Cd1 Hg3 Se2 Te2 (C2, No. 5)
functional: SOGGA
atomic volume: 31.1 Å³ per atom

C1 Cl1 La1 N2 (P2_1/m, No. 11)
functional: PBEsol
atomic volume: 15.5 Å³ per atom
measured: volume = 15.92 Å³/atom (diffraction)

Ba1 Na1 P1 (P4/nmm, No. 129)
functional: PET-OMat-S (machine-learned potential)
atomic volume: 28.9 Å³ per atom
measured: Ba1 Na1 P1 (P-62m): volume = 28.37 Å³/atom (diffraction)

Hf2 S1 Se1 Te4 Zr1 (Cm, No. 8)
functional: BEEF-vdW
atomic volume: 30.8 Å³ per atom

Ba1 Pd1 Te1 (Cmcm, No. 63)
functional: GAM
atomic volume: 31.7 Å³ per atom

Cu1 La1 Pd1 Zn1 (R3m, No. 160)
functional: PBEsol
atomic volume: 19.4 Å³ per atom

Ge1 S4 V1 (I4_1md, No. 109)
functional: LDA
atomic volume: 18.0 Å³ per atom

Au1 Ca1 In1 La1 (F-43m, No. 216)
functional: r2SCAN
atomic volume: 27.6 Å³ per atom

HfZrNi4 (F-43m)
functional: TM
atomic volume: 13.5 Å³ per atom

LiO8 (Cm)
functional: PBEsol
atomic volume: 10.5 Å³ per atom

Na1 Rb1 Te1 (P4/nmm, No. 129)
functional: SevenNet-0 (machine-learned potential)
remark: doubtful: it relaxed to a cell whose proportions differ from the given one's by over 8%
atomic volume: 38.4 Å³ per atom

Ru2 Ta1 (P-6m2, No. 187)
functional: r2SCAN
atomic volume: 15.0 Å³ per atom